We ran HSE12 on monoclinic Ag2 Al2 Cu3 (C2/m) and found that its mean atomic volume is 14.3 Å3/atom.
We ran r2SCAN+rVV10 on orthorhombic Al3 Cu1 Ni1 Pt1 (Amm2) and found that its mean atomic volume is 13.2 Å3/atom.
We ran OFR2 on Hf2TiN (Cmmm) and found that its mean atomic volume is 16.1 Å3/atom.
When orthorhombic Cu2 O3 Sr1 (Pmmn) (uniaxial strain ε = -1.5% along [001]) is calculated with HSE12s, the mean atomic volume is 13.0 Å3/atom.
When cubic Ga1 Ir2 Sc1 (Fm$\bar{3}$m) ((110)-plane biaxial strain: -2%) is calculated with SevenNet-l3i5 (machine-learned potential), the mean atomic volume is 15.1 Å3/atom.
We ran GGA-PBEsol on rhombohedral H2 Hf1 Se1 (R3m) ((0001)-plane biaxial strain: -1.5%) and found that its mean atomic volume is 11.3 Å3/atom.
We ran rev-vdW-DF2 on monoclinic Mo2 S1 Se2 Te3 W1 (Cm) and found that its mean atomic volume is 23.9 Å3/atom.
We ran HSE on hexagonal Au1 Cs1 (P$\bar{6}$m2) and found that its mean atomic volume is 50.8 Å3/atom. When Au1 Cs1 (Pm-3m) is measured, the volume is 38.60 Å³/atom (293 K, diffraction).
When rhombohedral Au2 Ge1 Sb1 (R$\bar{3}$m) is calculated with PET-OMAD-S (machine-learned potential) (remark: doubtful: it relaxed to a cell whose proportions differ from the given one's by over 8%), the mean atomic volume is 20.6 Å3/atom.
When Ge3C (P-3m1) is calculated with GFN1-xTB (tight binding), the mean atomic volume is 19.1 Å3/atom.
We ran DFT-LDA on orthorhombic Ge3 Si1 Sn1 (Imm2) and found that its mean atomic volume is 24.1 Å3/atom.
When tetragonal Au2 B1 In1 S4 (I$\bar{4}$) is calculated with PET-OMat-S (machine-learned potential), the mean atomic volume is 20.3 Å3/atom.
When monoclinic Al2 S4 Te1 (C2/m) is calculated with PET-MAD-S 1.6+D3(BJ) (machine-learned potential), the mean atomic volume is 23.0 Å3/atom.
When monoclinic Br1 Cs1 H2 Sn1 (Cm) is calculated with HISS, the mean atomic volume is 29.9 Å3/atom.
We ran r2SCAN+rVV10 on V2S5 (P21/m) (+0.5% biaxial strain in the (001) plane) and found that its mean atomic volume is 20.3 Å3/atom.
When orthorhombic C4 Ta1 Ti2 W1 (Pmm2) is calculated with rev-vdW-DF2, the mean atomic volume is 10.9 Å3/atom.
We ran GGA-PBEsol on trigonal Ge1 Sn1 (P3m1) (at 1.5 GPa) and found that its mean atomic volume is 28.0 Å3/atom.
When orthorhombic As1 Ca2 Cl1 Mg2 S2 (Imm2) is calculated with vdW-DF3-opt1, the mean atomic volume is 21.3 Å3/atom.
When cubic Mg1 O1 Y3 (Pm$\bar{3}$m) is calculated with TM, the mean atomic volume is 22.4 Å3/atom.
We ran EAM (force field) on Au5Ni (P4/mmm) and found that its mean atomic volume is 16.0 Å3/atom.
We ran optB88-vdW on 3C-Ag ((111)-plane biaxial strain: -1.5%) and found that its mean atomic volume is 17.5 Å3/atom. Experiment gives unstrained Ag (Fm-3m) a volume of 17.06 Å³/atom (diffraction).
When orthorhombic C1 N4 Si2 (Aea2) ((001)-plane biaxial strain: +0.5%) is calculated with SevenNet-0+D3(BJ) (machine-learned potential), the mean atomic volume is 13.4 Å3/atom.
When cubic Ba1 Nb2 O6 Sr1 (Fm$\bar{3}$m) (at 5 GPa) is calculated with GGA-PBEsol, the mean atomic volume is 12.9 Å3/atom.
We ran r²SCAN on TiCrNiAl (F-43m) and found that its mean atomic volume is 14.0 Å3/atom.